We ran DFT (PBEsol) on FrAuSe (Cmcm) and found that its calculated E_gap is 1.19 eV.
We ran DFT (r2SCAN) on MoCu2Al (P2/m) and found that its avg. NN distance at the Mo site (12 neighbors) is 2.680 angstrom.
When Ca4N2Se (Cmcm) is calculated with PET-OMat-S (machine-learned potential), the bulk elastic modulus is 62 GPa.
We ran DFT (r2SCAN) on indium(I) sulfide (P-3m1) and found that its crystal density is 5.690 g/cc, its nearest-neighbor distance averaged over all atoms is 2.842 angstrom, its unit cell dimension a is 3.992 angstrom, its unit-cell parameter c is 5.532 angstrom and its avg. NN distance at the S site (6 neighbors) is 2.842 angstrom. Experiment gives In2S (phase not stated) a density of 5.87 g/cm³.
When Fe2CoPd (Cmmm) is calculated with PET-OMat-S (machine-learned potential), the minimum optical phonon frequency ω_min at the Γ point (imaginary modes negative) is 86.81 cm-1.
When GePTe3 (R-3) (-1.5% biaxial strain in the (0001) plane) is calculated with DFT-LDA, the minimum optical phonon frequency ω_min at the Γ point (imaginary modes negative) is 59.39 cm-1.
When YAu4Ag2 (I4/mmm) is calculated with DFT (r2SCAN), the DOS within ~0.2 eV of E_F is 0.480 states/eV per atom.
When In3Ga3PAs5 (Pmm2) is calculated with DFT (PBEsol) (remark: without LO-TO splitting), the maximum zone-center phonon frequency (no LO-TO splitting) is 321 cm-1.
We ran hybrid DFT (HSE06) on FrInTe2 (P6_3/mmc) and found that its calculated direct gap E_g,dir is 1.234 eV.
When CaTi2Pt2 (I4/mmm) (on the lattice of CaZr2Pt2) is calculated with hybrid DFT (HSE06), the DOS within ~0.2 eV of E_F is 0.467 states/eV per atom.
We ran PET-OMat-S (machine-learned potential) on VPtGe (P2_1/m) and found that its volume per atom is 14.8 Å³/atom.
We ran WC on Ti3Au (P4/mmm) (on the lattice of Ti3Cu) and found that its DOS within ~0.2 eV of E_F is 0.914 states/eV per atom and its mean carrier speed at the Fermi energy is 2.187 10⁵ m/s.
When MgPdCuGe (F-43m) is calculated with DFT (PBEsol), the formation energy per atom is -0.34 eV atom⁻¹.
We ran hybrid DFT (HSE06) on TiZn3 (P4/mmm) and found that its DOS within ~0.2 eV of E_F is 0.375 states/eV per atom.
We ran DFT (r2SCAN) on NiAu2In4 (R-3m) and found that its formation energy per atom is -0.22 eV atom⁻¹.
When AgInSeTe (R3m) is calculated with hybrid DFT (HSE06) (remark: doubtful), the calculated direct gap E_g,dir is 0.268 eV.
We ran OFR2 on Ru2CoAl3 (P4/mmm) and found that its formation energy per atom is -0.62 eV atom⁻¹.
When CaMg2Pt3 (P4/mmm) (on the lattice of CaMg2Au3) is calculated with PET-OMat-S (machine-learned potential) (remark: without LO-TO splitting), the maximum zone-center phonon frequency (no LO-TO splitting) is 238 cm-1.
When Mg3Hf2ZrIr3Al3 (Imm2) is calculated with PET-OMAD-S (machine-learned potential), the shear modulus (VRH average) is 49.54 GPa, the Hill-averaged Young's modulus is 133.3 GPa, the highest Γ-point phonon frequency of the simulation cell is 358.1 cm-1, the ΔH_mix relative to MgZrIrAl (F-43m) and MgHfIrAl (F-43m) is -0.933 meV/atom, the Poisson's ratio (Voigt–Reuss–Hill average) is 0.345 and the speed of sound (longitudinal, polycrystalline) is 4.578 km s⁻¹.
We ran DFT-LDA on ordered Hf0.5Ti0.5Te2 (I-4m2) and found that its volume per atom is 27.2 Å³/atom.
We ran PBEsol+D3(BJ) on Au3SF2 (Immm) (+2.4% uniaxial strain along [100], other dimensions held) and found that its DOS within ~0.2 eV of E_F is 0.254 states/eV per atom.
When WMo5 (Cmmm) is calculated with r2SCAN+SOC, the DOS within ~0.2 eV of E_F is 0.531 states/eV per atom.
We ran DFT (PBEsol) on Hf2MoPt (P4/mmm) and found that its electrical resistivity at 300 K is 16.5 uOhm cm.
We ran DFT (PBEsol) on ZnZrO3 (Pnma) and found that its harmonic average of the effective mass of holes over crystal directions is 0.975 m_0, its shear modulus (VRH average) is 79.50 GPa, its Hill-averaged Young's modulus is 208.5 GPa, its Poisson's ratio (Voigt–Reuss–Hill average) is 0.311 and its speed of sound (longitudinal, polycrystalline) is 6.959 km s⁻¹.
We ran PET-OMat-S (machine-learned potential) on LaRhAl4Si2 (P4/mmm) and found that its shear modulus (VRH average) is 48.08 GPa, its Hill-averaged Young's modulus is 123.5 GPa, its C11 is 152.4 GPa, its C12 is 52.07 GPa, its C13 is 78.46 GPa and its C33 is 137.3 GPa.
We ran HISS on Mo4V2C3 (P31m) and found that its calculated E_gap is 0.00 eV.
We ran rev-vdW-DF2 on chromium disilicide (Fddd) (+3% biaxial strain in the (001) plane) (remark: without LO-TO splitting) and found that its maximum zone-center phonon frequency (no LO-TO splitting) is 494 cm-1. In experiments on unstrained CrSi2 (P6422), the highest zone-centre phonon is 456 cm⁻¹ (single crystal, 295 K, circularly polarised Raman).
We ran DFT (r2SCAN) on CoPtF6 (R-3) (at 3 GPa) and found that its maximum site-projected spin moment is 2.682 μB.
When NiCuP2 (P-3m1) is calculated with mBEEF, the DOS within ~0.4 eV of E_F is 0.292 states/eV per atom.
When Cs2SrZn2Se2S2 (C2/m) is calculated with optB88-vdW, the volume per atom is 29.9 Å³/atom.
When ordered Sn0.25Ge0.625Si0.125 (P3m1) (-1.5% uniaxial strain along [0001]) is calculated with rSCAN, the calculated E_gap is 0.00 eV.
We ran DFT (r2SCAN) on lithium hexahydridoplatinate(IV) (Fm-3m) and found that its minimum optical phonon frequency ω_min at the Γ point (imaginary modes negative) is 45.19 cm-1, its average high-frequency dielectric constant is 3.847, its mean long-wavelength refractive index is 1.961 and its n_e − n_o is 0.000.